Computed values

PET-OMat-S (machine-learned potential) predicts that AgInSe2 (P4/mmm) has an average volume per atom of 23 Å^3/atom. Experimentally, AgInSe2 (I-42d) has a volume of 27.00 Å³/atom (diffraction). DFT (PBEsol) gives L12 PdFe3 a ΔH_f of 0.1 eV atom⁻¹.